DFT results

- Al5GaAs4Sb2 (space group P1), +2% biaxial strain in the (100) plane: PBE0@PBE calculated smallest direct gap 2.045 eV
- ordered Fe$_2$As$_{0.5}$P$_{0.5}$ (space group P4mm): PW91 magnetic moment per atom 0.00 μB/atom
- TiSi$_5$C$_6$ (space group P3m1): GGA-PBE atomic volume 10.9 Å^3/atom
- TaWMo$_2$Se$_8$ (space group P$\bar{6}$m2), -2.4% biaxial strain in the (0001) plane, other dimensions held: PBE+D3(BJ) mean NN distance 2.531 Å, minimum first-shell coordination distance d$_{min}$ of Mo 2.518 Å, distance from Mo to its farthest first-shell neighbor 2.519 Å
- SeBr (space group Aea2): rev-vdW-DF2 (remark: doubtful) effective mass of electrons 0.69 m_e
- HfO$_2$ (hafnium(IV) oxide) (space group P4$_2$/nmc): GW (G₀W₀@LDA) calculated smallest direct gap 6.630 eV; vs expt.: HfO2 (monoclinic, P21/c): smallest direct gap = 5.61 eV (powder, 300 K, diffuse reflectance)
- beta-trigermanium tetranitride (space group P6$_3$/m), -1.5% biaxial strain in the (0001) plane: PBE+D3(BJ) (remark: doubtful: it includes the strain energy of another functional's geometry) E$_{strained}$ − E$_{unstrained}$ 10.01 meV/atom
- FeOCl-type titanium nitride bromide, +1.5% biaxial strain in the (001) plane: PBE+D3(BJ) (remark: doubtful) harmonic mean of the directional hole effective masses 0.256 m_e
- SrVBi$_2$ (space group I4/mmm), -1% biaxial strain in the (001) plane: GGA-PBEsol magnetic moment per atom 0.71 μB/atom
- ZnSiO$_3$ (zinc metasilicate) (space group Cm): GGA-PBEsol ΔH$_f$ -2.08 eV per atom; vs expt.: ZnSiO3 (phase not stated): formation enthalpy = -1232 kJ/mol (298 K)
- WRe (space group R$\bar{3}$m), at 16 GPa: PBE+SOC (remark: doubtful: it includes the strain energy of another functional's geometry) H − H(CsCl-type) 147.8 meV/atom
- ordered Ga$_{0.6}$Al$_{0.4}$As (space group R3m): LDA harmonic mean of the directional hole effective masses 0.133 m_e